Computed values

Crystal  Symmetry  Theory  r2SCAN high-frequency relative permittivity  experimental value
Ca2BrCl3  I212121  r2SCAN  3.05  -
LuAcO3  I4/mcm  r2SCAN  4.38  -
GaPO4  C2221  r2SCAN  2.40  GaPO4 (P3121): electronic permittivity 2.57 (optical)
NaCl-type AgI  -  r2SCAN  6.61  AgI (phase not stated): electronic permittivity 4.9
SrAlGeH  P3m1  r2SCAN  11.38  -
Pb2HgF6  P-62m  r2SCAN  3.77  -
HfSeS  P21/m  r2SCAN  8.43  HfSeS (CdI2 type, P-3m1): electronic permittivity 9.8 (in the basal plane, 298 K, infrared reflectance)
NaAuO  I4/mmm  r2SCAN  4.70  -
Rb2KCoF6  Fm-3m  r2SCAN  2.25  -
K3TeF  Pm-3m  r2SCAN  3.37  -
ZnAl2S4  I-42m  r2SCAN  4.75  -
KSnBr5  R32  r2SCAN  3.51  -